V5Al (Cmmm) / HSE06 (remark: without LO-TO splitting) / highest-frequency Γ mode without LO–TO splitting: 391 cm-1
Ga3Bi3Te4Se2 (P-1, #2) / PBEsol (remark: without LO-TO splitting) / highest-frequency Γ mode without LO–TO splitting: 126 cm-1
ordered In0.6Al0.4As (I-4m2, #119) / r2SCAN (remark: without LO-TO splitting) / highest-frequency Γ mode without LO–TO splitting: 363 cm-1
IrGe (P213), on the lattice of CoGe / PBEsol (remark: without LO-TO splitting) / highest-frequency Γ mode without LO–TO splitting: 332 cm-1
yttrium scandium nitride YScN2 (C2/m, #12) / PBEsol (remark: without LO-TO splitting) / highest-frequency Γ mode without LO–TO splitting: 641 cm-1
titanium vanadium germanide TiVGe (I4/mmm, #139) / PBEsol (remark: without LO-TO splitting) / highest-frequency Γ mode without LO–TO splitting: 326 cm-1
cadmium fluoride CdF2 (P3m1, #156) / HSE06+D3(BJ) (remark: without LO-TO splitting) / highest-frequency Γ mode without LO–TO splitting: 331 cm-1 [measured: CdF2 (Fm-3m): highest zone-centre phonon = 315 cm⁻¹ (300 K, Raman scattering)]
Ga2PN (P4/mmm, #123), under biaxial strain of -1.2% in the (001) plane / r2SCAN (remark: without LO-TO splitting) / highest-frequency Γ mode without LO–TO splitting: 377 cm-1
MgZrRu4 (F-43m) / HSE06 (remark: without LO-TO splitting) / highest-frequency Γ mode without LO–TO splitting: 313 cm-1
InGa2BAs4 (R3m, #160) / MACE-MPA-0 (machine-learned potential) (remark: without LO-TO splitting) / highest-frequency Γ mode without LO–TO splitting: 452 cm-1
intermetallic RuPt (P4/mmm, #123) / r2SCAN (remark: without LO-TO splitting) / highest-frequency Γ mode without LO–TO splitting: 206 cm-1
Sc6InAgZn4 (I4/mmm) / MACE-MPA-0 (machine-learned potential) (remark: without LO-TO splitting) / highest-frequency Γ mode without LO–TO splitting: 193 cm-1